Computed values

- Hf2Si3C5 (space group No. 8), Ta substitutional on Hf (site 1 of 2), 1 out of 6: DFT-r2SCAN (remark: doubtful) substitutional energy 0.69 eV
- NiCoSi4 (space group No. 123): DFT-PBE heat of formation -0.44 eV per atom
- In4Ga2P3Sb3 (space group Pmm2): DFT-PBEsol heat of formation -0.11 eV per atom
- Sb2S3 (space group C2/m), sheet, 2 layers: SCAN EA 4.84 eV
- MgSr4Li (space group No. 97), In substitutional on Li, 1 out of 4: PW91 D(E) averaged from about 0.4 eV below to about 0.4 eV above EF 1.128 states/eV per atom
- TiAl2 (space group I41/amd), (001) surface, 17.9 Å film: DFT (LDA) mean nearest-neighbor separation 2.685 Å, slab thickness between the outermost nuclei 16.13 Å, shortest nearest-neighbor distance 2.643 Å
- B2 nickel monoaluminide (space group No. 221): DFT-PBE D(E) averaged from about 0.4 eV below to about 0.4 eV above EF 0.433 states/eV per atom
- HfBaCs2S4 (space group No. 164): DFT-PBE a-axis lattice constant 4.090 Å, lattice parameter c 17.18 Å
- Mo2NbTi (space group No. 44), (010) surface, slab thickness = 4.5 Å: DFT-PBE workfunction 4.32 eV
- Mo (molybdenum) (space group No. 229), (110) surface, slab thickness = 4.5 Å: revPBE D(E) averaged from about 0.2 eV below to about 0.2 eV above EF 1.054 states/eV per atom
- SnSiO4 (space group No. 82): DFT-PBEsol V/N 17.9 Å³ per atom
- Cu (space group Fm-3m): PET-MAD-S 1.6 (machine-learned potential) V/N 11.5 Å³ per atom [observed: volume = 11.83 Å³/atom (diffraction)]